Calculations on PrVO3 [Pm-3m] with HSE06 yield a net spin moment of 0.80 μB per atom. In experiments on InN (wurtzite, P63mc), the band gap is 0.7 eV (298 K, approximate). Calculations on rock-salt indium(III) nitride [Fm-3m] with rSCAN yield a calculated band-gap energy of 0.45 eV. With PBEsol, we obtain for Mg2Cd3Zn3O8 [P3m1] (remark: doubtful: the gap is so narrow that the bands may be inverted) an electron effective mass m* of 0.12 m_e. With PBE, we obtain for Ni3Au5 [P4mm] a largest single-site spin moment (m_max) of 0.486 Bohr magnetons. Calculations on NiAuMg2 [P4/mmm] with optB86b-vdW yield a density of states within about 0.2 eV of the Fermi energy of 0.453 states/eV per atom and a mean Fermi velocity ⟨vF⟩ of 6.787 10⁵ m/s. With PBE+D3, we obtain for epsilon-InSe [P-6m2] a mean atomic volume of 30.0 Å3/atom. With PBE, we obtain for Hf3Co3Ge2Si [P-62m] (on the lattice of Ti3Co3Ge2Si) a DOS(EF) of 0.770 states/eV per atom. With RPBE, we obtain for a sheet of TiSe2 (remark: doubtful) a work function of 5.23 eV. With PBEsol+U, we obtain for HgZn3Se2Te2 [P3m1] (-1.5% biaxial strain in the (0001) plane) an E(ε) − E(0) of 3.603 meV/atom and an average in-plane normal stress (+ tensile, − compressive) of -1.468 GPa. Calculations on K2PbZnAs2 [P-6m2] with PET-OMat-S (machine-learned potential) (remark: doubtful: the cell is unstable against strain in DFT) yield a C11 of 44.72 GPa, a C12 of 47.94 GPa, a C13 of 7.58 GPa, a C33 of 23.29 GPa and a C44 of 6.95 GPa. With r²SCAN+rVV10, we obtain for NiPSe3 [R3] (+0.75% biaxial strain in the (0001) plane) a perpendicular strain ε⊥ along the (0001) normal of -0.450 %. With PBE, we obtain for Ba3HfTi2O9 [Pmm2] (-0.8% biaxial strain in the (001) plane) (remark: doubtful) a directional harmonic mean hole mass ⟨1/mh*⟩⁻¹ of 1.341 m_e. With PBE, we obtain for Zn4ZrSb2As2 [P4/mmm] (-1.5% biaxial strain in the (001) plane) a density of states within about 0.2 eV of the Fermi energy of 0.316 states/eV per atom and an average in-plane normal stress (+ tensile, − compressive) of -1.778 GPa. With PBEsol, we obtain for NbVC [P3m1] (+4.5% biaxial strain in the (11-20) plane) a unit-cell parameter a of 3.084 Å, a unit cell dimension c of 4.930 Å, a D_calc of 6.602 g/cm³, an average nearest-neighbor distance ⟨dNN⟩ of 2.077 Å, a shortest center-to-vertex distance in the C coordination polyhedron of 2.026 Å and a d_max from C to its first coordination shell of 2.238 Å. In experiments on MoSi2 (I4/mmm), the volume is 13.42 Å³/atom (diffraction). With PBEsol, we obtain for MoSi2 [Fm-3m] a mean atomic volume of 16.3 Å3/atom. With PBEsol, we obtain for a two-dimensional (2D) nanosheet of CuNiBr4 a density of states within about 0.2 eV of the Fermi energy of 0.725 states/eV per atom, a spin polarization P close to the Fermi level of -37.14 % and a largest single-site spin moment (m_max) of 1.309 Bohr magnetons. With r2SCAN, we obtain for KAlHf2O6 [Fm-3m] a density of states within about 0.2 eV of the Fermi energy of 0.391 states/eV per atom. Calculations on GeTiCSn [Pmm2] with MACE-MPA-0 (machine-learned potential) (remark: doubtful: it relaxed to a cell whose proportions differ from the given one's by over 8%) yield a mean atomic volume of 19.6 Å3/atom. Calculations on TiIrCo2 [P4/mmm] (-0.5% biaxial strain in the (110) plane) with r2SCAN yield a density of states within about 0.2 eV of the Fermi energy of 0.938 states/eV per atom, a mean Fermi velocity ⟨vF⟩ of 3.265 10⁵ m/s, an E(ε) − E(0) of 1.193 meV/atom and an average in-plane normal stress (+ tensile, − compressive) of -2.715 GPa. Calculations on a two-dimensional (2D) nanosheet of WTaTe4 with RPBE yield a work function of 4.72 eV. Calculations on TlLi3H8N4 [I-4] with HSE06@PBE yield a calculated band-gap energy of 2.70 eV. With PET-MAD-S 1.6 (machine-learned potential), we obtain for Cs2AuF4 [I4/mmm] (+2.4% biaxial strain in the (001) plane) an E(ε) − E(0) of 4.430 meV/atom and an average in-plane normal stress (+ tensile, − compressive) of 1.268 GPa. Calculations on W2Mo3N5 [P-6m2] (+2.4% uniaxial strain along [0001]) with MACE-MPA-0 (machine-learned potential) yield an E(ε) − E(0) of 13.73 meV/atom and a tension-positive uniaxial stress of 18.42 GPa. Calculations on AlNb3 [Fm-3m] with PET-MAD-S 1.6 (machine-learned potential) yield a frequency of the lowest Γ-point optical mode (negative values denote imaginary frequencies) of 131.1 cm⁻¹.